DFT results

Task: estimate the PET-OMat-S (machine-learned potential) result for Ba3WO6 (No. 12).
Answer: arithmetic mean of the Voigt and Reuss shear moduli 21.33 GPa, aggregate Young's modulus Y (VRH) 59.32 GPa, ν_VRH 0.391, longitudinal sound speed in the polycrystalline material 4.283 km/s, polycrystalline transverse sound velocity 1.814 km/s and Debye temperature from elastic constants 234.2 K

Q: What does MACE-MPA-0 (machine-learned potential) give for Mn3W3Si2 (No. 155)?
A: The arithmetic mean of the Voigt and Reuss shear moduli is 114.1 GPa, the aggregate Young's modulus Y (VRH) is 289.7 GPa, the highest Gamma-point phonon wavenumber of the calculated cell is 338.9 cm⁻¹, the mixing energy relative to Mn3Si and W3Si in the Pm-3n structure is 12.54 meV per atom, the ν_VRH is 0.269 and the longitudinal sound speed in the polycrystalline material is 5.434 km/s.

Q: What does DFT-PBEsol give for CGeSi4 (No. 156)?
A: The arithmetic mean of the Voigt and Reuss shear moduli is 57.48 GPa, the aggregate Young's modulus Y (VRH) is 144.7 GPa, the elastic modulus C11 is 160.5 GPa, the elastic modulus C12 is 61.30 GPa, the elastic modulus C13 is 55.00 GPa and the elastic modulus C33 is 249.0 GPa.

Task: estimate the DFT-PBEsol result for In3Ga2Sb5 (I-4m2).
Answer: arithmetic mean of the Voigt and Reuss shear moduli 23.24 GPa, aggregate Young's modulus Y (VRH) 59.58 GPa, elastic modulus C11 79.78 GPa, elastic modulus C12 21.72 GPa, elastic modulus C13 34.98 GPa and elastic modulus C33 67.36 GPa

Task: estimate the PET-OMat-S (machine-learned potential) result for Y2AgHgGa4Al2 (No. 21).
Answer: arithmetic mean of the Voigt and Reuss shear moduli 33.45 GPa, aggregate Young's modulus Y (VRH) 87.38 GPa, highest Gamma-point phonon wavenumber of the calculated cell 283.0 cm⁻¹, mixing energy relative to YAgGa2Al and YHgGa2Al in the I-4m2 structure -9.715 meV per atom, ν_VRH 0.306 and longitudinal sound speed in the polycrystalline material 4.184 km/s

Q: What does DFT-PBEsol give for Ba2ScAsO6 (Fm-3m)?
A: The arithmetic mean of the Voigt and Reuss shear moduli is 104.2 GPa, the aggregate Young's modulus Y (VRH) is 256.7 GPa, the elastic modulus C11 is 278.8 GPa, the elastic modulus C12 is 100.2 GPa, the elastic modulus C44 is 115.5 GPa and the ν_VRH is 0.232.

Q: What does PET-OMAD-S (machine-learned potential) give for Ba3Se2Te (No. 164)?
A: The arithmetic mean of the Voigt and Reuss shear moduli is 19.29 GPa, the aggregate Young's modulus Y (VRH) is 48.93 GPa, the elastic modulus C11 is 59.22 GPa, the elastic modulus C12 is 19.82 GPa, the elastic modulus C13 is 26.73 GPa and the elastic modulus C33 is 51.59 GPa.

Task: estimate the Stillinger-Weber (force field) result for Cd3Hg2Zn2Se7 (No. 160).
Answer: arithmetic mean of the Voigt and Reuss shear moduli 25.93 GPa, aggregate Young's modulus Y (VRH) 67.50 GPa, elastic modulus C11 100.2 GPa, elastic modulus C12 40.77 GPa, elastic modulus C13 34.58 GPa and elastic modulus C33 91.30 GPa

Q: What does PET-OMAD-S (machine-learned potential) give for TiWCN (No. 31)?
A: The arithmetic mean of the Voigt and Reuss shear moduli is 205.0 GPa, the aggregate Young's modulus Y (VRH) is 498.6 GPa, the ν_VRH is 0.216, the longitudinal sound speed in the polycrystalline material is 7.251 km/s, the polycrystalline transverse sound velocity is 4.364 km/s and the Debye temperature from elastic constants is 668.3 K.

Task: estimate the PET-OMAD-S (machine-learned potential) result for ordered Ga0.8Al0.2As (No. 119).
Answer: arithmetic mean of the Voigt and Reuss shear moduli 37.30 GPa, aggregate Young's modulus Y (VRH) 93.82 GPa, ν_VRH 0.258, empirically predicted hardness H_V 5.633 GPa, longitudinal sound speed in the polycrystalline material 4.797 km/s and polycrystalline transverse sound velocity 2.741 km/s

Q: What does SevenNet-l3i5 (machine-learned potential) give for Na2MgZrTe4 (No. 10)?
A: The arithmetic mean of the Voigt and Reuss shear moduli is 13.84 GPa, the aggregate Young's modulus Y (VRH) is 36.09 GPa, the ν_VRH is 0.304, the longitudinal sound speed in the polycrystalline material is 3.221 km/s, the polycrystalline transverse sound velocity is 1.710 km/s and the Debye temperature from elastic constants is 184.2 K.

Task: estimate the DFT-PBEsol result for CdAs2 (No. 98) (pressure: 3 GPa).
Answer: arithmetic mean of the Voigt and Reuss shear moduli 18.68 GPa, aggregate Young's modulus Y (VRH) 50.75 GPa, elastic modulus C11 61.18 GPa, elastic modulus C12 54.62 GPa and elastic modulus C13 53.10 GPa

Q: What does PET-OMAD-S+D3(BJ) (machine-learned potential) give for ordered Sr2PCl0.5Br0.5 (No. 10)?
A: The arithmetic mean of the Voigt and Reuss shear moduli is 23.42 GPa, the aggregate Young's modulus Y (VRH) is 57.99 GPa, the ν_VRH is 0.238, the longitudinal sound speed in the polycrystalline material is 4.198 km/s, the polycrystalline transverse sound velocity is 2.462 km/s and the Debye temperature from elastic constants is 266.5 K.

Q: What does DFT-PBEsol give for ZnReO3 (No. 148)?
A: The arithmetic mean of the Voigt and Reuss shear moduli is 63.76 GPa, the aggregate Young's modulus Y (VRH) is 173.7 GPa, the elastic modulus C11 is 317.9 GPa, the elastic modulus C12 is 152.4 GPa and the elastic modulus C13 is 149.2 GPa.

Q: What does DFT (LDA) give for CdIn2GeSb4 (No. 121)?
A: The arithmetic mean of the Voigt and Reuss shear moduli is 22.76 GPa, the aggregate Young's modulus Y (VRH) is 58.99 GPa, the elastic modulus C11 is 69.43 GPa, the elastic modulus C12 is 37.63 GPa, the elastic modulus C13 is 38.14 GPa and the elastic modulus C33 is 67.18 GPa.

Task: estimate the PET-OMAD-S (machine-learned potential) result for TiNbCN (No. 123).
Answer: arithmetic mean of the Voigt and Reuss shear moduli 158.6 GPa, aggregate Young's modulus Y (VRH) 400.1 GPa, elastic modulus C11 486.2 GPa, elastic modulus C12 213.9 GPa, elastic modulus C13 132.0 GPa and elastic modulus C33 586.7 GPa
Experiment gives TiNbCN (alloy, Fm-3m) a Young's modulus of 460 GPa (sound velocity).

Q: What does Stillinger-Weber (force field) give for CdHg3S2Te2 (R3m)?
A: The arithmetic mean of the Voigt and Reuss shear moduli is 18.26 GPa, the aggregate Young's modulus Y (VRH) is 48.97 GPa, the elastic modulus C11 is 75.45 GPa, the elastic modulus C12 is 39.09 GPa, the elastic modulus C13 is 37.32 GPa and the elastic modulus C33 is 83.97 GPa.

Q: What does EAM (force field) give for PtPd2Cu (No. 123)?
A: The arithmetic mean of the Voigt and Reuss shear moduli is 62.29 GPa, the aggregate Young's modulus Y (VRH) is 170.4 GPa, the elastic modulus C11 is 264.8 GPa, the elastic modulus C12 is 191.9 GPa, the elastic modulus C13 is 189.8 GPa and the elastic modulus C33 is 260.6 GPa.

Q: What does PET-OMAD-S (machine-learned potential) give for In7P6Sb (No. 160)?
A: The arithmetic mean of the Voigt and Reuss shear moduli is 25.49 GPa, the aggregate Young's modulus Y (VRH) is 67.00 GPa, the elastic modulus C11 is 100.5 GPa, the elastic modulus C12 is 43.38 GPa, the elastic modulus C13 is 35.61 GPa and the elastic modulus C33 is 111.0 GPa.

Task: estimate the SevenNet-l3i5 (machine-learned potential) result for MgCu2GeSe3Te (No. 8).
Answer: arithmetic mean of the Voigt and Reuss shear moduli 17.41 GPa, aggregate Young's modulus Y (VRH) 47.25 GPa, ν_VRH 0.357, longitudinal sound speed in the polycrystalline material 3.981 km/s, polycrystalline transverse sound velocity 1.877 km/s and Debye temperature from elastic constants 215.9 K

Q: What does MACE-MPA-0 (machine-learned potential) give for SrLu2Se4 (No. 227)?
A: The arithmetic mean of the Voigt and Reuss shear moduli is 8.05 GPa, the aggregate Young's modulus Y (VRH) is 22.89 GPa, the elastic modulus C11 is 51.54 GPa, the elastic modulus C12 is 47.44 GPa, the elastic modulus C44 is 18.16 GPa and the ν_VRH is 0.422.

Task: estimate the PET-OMat-S (machine-learned potential) result for BeCu2GeTe3Se (No. 1).
Answer: arithmetic mean of the Voigt and Reuss shear moduli 26.57 GPa, aggregate Young's modulus Y (VRH) 68.40 GPa, highest Gamma-point phonon wavenumber of the calculated cell 447.1 cm⁻¹, mixing energy relative to BeCu2GeTe4 and BeCu2GeSe4 in the I-4 structure 9.643 meV per atom, ν_VRH 0.287 and longitudinal sound speed in the polycrystalline material 3.979 km/s

Task: estimate the PET-OMAD-S (machine-learned potential) result for CdAl4N4Te (No. 160).
Answer: arithmetic mean of the Voigt and Reuss shear moduli 23.65 GPa, aggregate Young's modulus Y (VRH) 65.01 GPa, elastic modulus C11 252.6 GPa, elastic modulus C12 111.6 GPa, elastic modulus C13 12.84 GPa and elastic modulus C33 109.1 GPa

Task: estimate the MACE-MPA-0 (machine-learned potential) result for MoCo4 (No. 87).
Answer: arithmetic mean of the Voigt and Reuss shear moduli 118.4 GPa, aggregate Young's modulus Y (VRH) 302.1 GPa, elastic modulus C11 362.5 GPa, elastic modulus C12 145.1 GPa, elastic modulus C13 168.7 GPa and elastic modulus C33 331.0 GPa